{"formula": "ordered Mg0.5Cd0.25Zn0.25O", "sg": "P-4m2", "xc": "M06-SX", "calculated largest gap near EF [eV]": 3.187, "calculated gap between the highest occupied and lowest unoccupied levels [eV]": 3.187}
{"formula": "YBiO2F2", "sg": "P-4m2", "case": "neutral Y vacancy, 24-atom cell", "xc": "vdW-DF2", "calculated largest gap near EF [eV]": 2.105, "calculated gap between the highest occupied and lowest unoccupied levels [eV]": 0.339}
{"formula": "orthorhombic magnesium germanium nitride", "case": "W_{Mg}, site fraction 1/8", "xc": "GGA-PBEsol", "calculated largest gap near EF [eV]": 2.463, "calculated gap between the highest occupied and lowest unoccupied levels [eV]": 0.000, "experimental value": "MgGeN2 (Pna21): band gap = 4.28 eV (film, optical transmittance)"}
{"formula": "Cs4AuBr3", "sg": "Cmmm", "case": "neutral Au vacancy, 32-atom cell", "xc": "HSE06", "calculated largest gap near EF [eV]": 3.081, "calculated gap between the highest occupied and lowest unoccupied levels [eV]": 0.550, "M_tot per cell [μ_B]": 1, "maximum local spin moment [μ_B]": 0.022}
{"formula": "zircon-type ZrSiO4", "case": "W_{Si}, site fraction 1/6", "xc": "LC-ωPBE", "remark": "doubtful", "calculated largest gap near EF [eV]": 7.885, "experimental value": "undoped ZrSiO4 (I41/amd): band gap = 7.1 eV (estimate from synchrotron-excited luminescence spectra)"}
{"formula": "LiAgGa2Se4", "sg": "I-4", "case": "neutral Se_{Ag}, 32-atom supercell", "xc": "r2SCAN+D3(BJ)", "calculated largest gap near EF [eV]": 0.640, "calculated gap between the highest occupied and lowest unoccupied levels [eV]": 0.640, "experimental value": "undoped Li0.5Ag0.5GaSe2 (alloy, I-42d): band gap = 2.2 eV"}
{"formula": "La2GaN3", "sg": "C2/c", "case": "Zn substituting for Ga, 1 in 4", "xc": "LC-ωPBE", "remark": "doubtful: a hybrid seldom loses a moment, so this one has probably kept a false state from its start", "calculated largest gap near EF [eV]": 3.587, "calculated gap between the highest occupied and lowest unoccupied levels [eV]": 0.000, "M_tot per cell [μ_B]": 0.000, "maximum local spin moment [μ_B]": 0.000}
{"formula": "CdAl4Sb4S", "sg": "Cm", "case": "Bi_{Sb} (site 2 of 4), site fraction 1/12", "xc": "r²SCAN", "calculated largest gap near EF [eV]": 0.885, "calculated gap between the highest occupied and lowest unoccupied levels [eV]": 0.885}
{"formula": "In2GaP3", "sg": "P-4m2", "xc": "HSE06", "calculated largest gap near EF [eV]": 1.654, "calculated gap between the highest occupied and lowest unoccupied levels [eV]": 1.654}
{"formula": "Y6ScAlN8", "sg": "R-3m", "xc": "HSE06", "calculated largest gap near EF [eV]": 1.133, "calculated gap between the highest occupied and lowest unoccupied levels [eV]": 1.133}
{"formula": "ScAgSe2", "sg": "P-421m", "xc": "mBJ", "calculated largest gap near EF [eV]": 0.851, "calculated gap between the highest occupied and lowest unoccupied levels [eV]": 0.851}
{"formula": "ZnAlAsS", "sg": "R3m", "xc": "GGA-PBEsol", "calculated largest gap near EF [eV]": 1.183, "calculated gap between the highest occupied and lowest unoccupied levels [eV]": 1.183}
{"formula": "SrYCuS3", "sg": "Cmcm", "case": "As substituting for S (5-fold site), 1 in 18", "xc": "EV93", "calculated largest gap near EF [eV]": 1.354, "calculated gap between the highest occupied and lowest unoccupied levels [eV]": 0.000}
{"formula": "InGa7As3Sb5", "sg": "Pm", "xc": "PBE0", "remark": "doubtful", "calculated largest gap near EF [eV]": 0.703, "calculated gap between the highest occupied and lowest unoccupied levels [eV]": 0.703}
{"formula": "TeS", "sg": "P212121", "case": "neutral Vac_{S} (site 1 of 2), 32-atom supercell", "xc": "MN12-SX", "calculated largest gap near EF [eV]": 1.458, "calculated gap between the highest occupied and lowest unoccupied levels [eV]": 1.458}
{"formula": "SrThBr6", "case": "S_{Br} (next to 2 Th) in a sheet, site fraction 1/24", "xc": "GGA-PBEsol", "calculated largest gap near EF [eV]": 1.900, "calculated gap between the highest occupied and lowest unoccupied levels [eV]": 0.351}
{"formula": "Pb3S2Se", "sg": "Cm", "case": "N substituting for Se (site 2 of 2), 1 in 6", "xc": "HSE06", "calculated largest gap near EF [eV]": 0.767, "calculated gap between the highest occupied and lowest unoccupied levels [eV]": 0.000}
{"formula": "LiNbO3-type zinc tin trioxide", "case": "Ag_{Sn}, site fraction 1/8", "xc": "HSE06", "remark": "doubtful: the run may have ended in a false, metastable or unconverged electronic or spin state", "calculated largest gap near EF [eV]": 1.022, "calculated gap between the highest occupied and lowest unoccupied levels [eV]": 0.000, "experimental value": "undoped ZnSnO3 (R3c): band gap = 3.4 eV"}
{"formula": "ordered Ga0.6Al0.4As0.6Sb0.4", "sg": "Imm2", "case": "neutral Vac_{As} (next to 4 Al), 30-atom supercell", "xc": "HSE06", "calculated largest gap near EF [eV]": 0.565, "calculated gap between the highest occupied and lowest unoccupied levels [eV]": 0.000}
{"formula": "TiMnO4", "sg": "P21/c", "xc": "DD-PBE0", "calculated largest gap near EF [eV]": 1.516, "calculated gap between the highest occupied and lowest unoccupied levels [eV]": 1.516, "maximum local spin moment [μ_B]": 2.531}
{"formula": "K2AsHF6", "sg": "P1", "case": "neutral Vac_{F} (site 2 of 6), 30-atom supercell", "xc": "GGA-PBEsol", "remark": "doubtful", "calculated largest gap near EF [eV]": 2.142}
{"formula": "MgCd2HgTe4", "sg": "P3m1", "case": "neutral Mg vacancy, 32-atom cell", "xc": "HSE06", "remark": "doubtful: the moment doesn't fit the electron count, so bands are partly filled on this k-mesh", "calculated largest gap near EF [eV]": 0.980, "calculated gap between the highest occupied and lowest unoccupied levels [eV]": 0.000, "M_tot per cell [μ_B]": 1, "maximum local spin moment [μ_B]": 0.185}
{"formula": "In2Al3BAs6", "sg": "Cm", "case": "Ga_{In} (site 2 of 2), site fraction 1/6", "xc": "r²SCAN", "calculated largest gap near EF [eV]": 0.748, "calculated gap between the highest occupied and lowest unoccupied levels [eV]": 0.748}
{"formula": "NaGeP", "sg": "R3m", "case": "neutral Na_{i}, 48-atom supercell", "xc": "GGA-PBEsol", "calculated largest gap near EF [eV]": 0.589, "calculated gap between the highest occupied and lowest unoccupied levels [eV]": 0.000}
{"formula": "MgZrRhIn", "sg": "F-43m", "case": "neutral Mg_{Rh}, 32-atom supercell", "xc": "AM05", "calculated largest gap near EF [eV]": 0.259, "calculated gap between the highest occupied and lowest unoccupied levels [eV]": 0.000}
{"formula": "ordered AgIn0.5Ga0.5SeTe", "sg": "C2", "case": "Bi_{Se}, site fraction 1/8", "xc": "r²SCAN", "calculated largest gap near EF [eV]": 0.243, "calculated gap between the highest occupied and lowest unoccupied levels [eV]": 0.243}
{"formula": "Sr4Zn3F14", "sg": "P-62m", "case": "S_{F} (site 4 of 4), site fraction 1/28", "xc": "HSE06", "calculated largest gap near EF [eV]": 3.773, "calculated gap between the highest occupied and lowest unoccupied levels [eV]": 2.494, "M_tot per cell [μ_B]": 1, "maximum local spin moment [μ_B]": 0.550}
{"formula": "ordered YSc2.5In0.5N4", "sg": "R3m", "case": "neutral Vac_{N} (site 6 of 8), 48-atom supercell", "xc": "r²SCAN", "calculated largest gap near EF [eV]": 0.309, "calculated gap between the highest occupied and lowest unoccupied levels [eV]": 0.000}
{"formula": "Ba2LaTaO6", "sg": "R-3", "case": "Sr_{La}, site fraction 1/4", "xc": "optB88-vdW", "calculated largest gap near EF [eV]": 3.689, "calculated gap between the highest occupied and lowest unoccupied levels [eV]": 0.000}
{"formula": "ordered TiPtGe0.5Si0.5", "sg": "R3m", "case": "Hf_{Ti} (site 1 of 4), 8.33% Hf doping", "xc": "HISS", "calculated largest gap near EF [eV]": 1.810, "calculated gap between the highest occupied and lowest unoccupied levels [eV]": 1.810}
{"formula": "AuAlS2", "sg": "P42/m", "case": "neutral Vac_{Al}, 32-atom supercell", "xc": "PBE0", "calculated largest gap near EF [eV]": 2.656, "calculated gap between the highest occupied and lowest unoccupied levels [eV]": 1.389, "M_tot per cell [μ_B]": 3, "maximum local spin moment [μ_B]": 0.433}
{"formula": "SiO2", "sg": "P212121", "case": "Be substituting for Si (site 2 of 2), 12.5% Be", "xc": "GGA-PBEsol", "remark": "doubtful: it relaxed to a cell whose proportions differ from the given one's by over 8%", "calculated largest gap near EF [eV]": 5.064, "calculated gap between the highest occupied and lowest unoccupied levels [eV]": 0.000, "experimental value": "undoped SiO2 (phase not stated): band gap = 9.0 eV (300 K)"}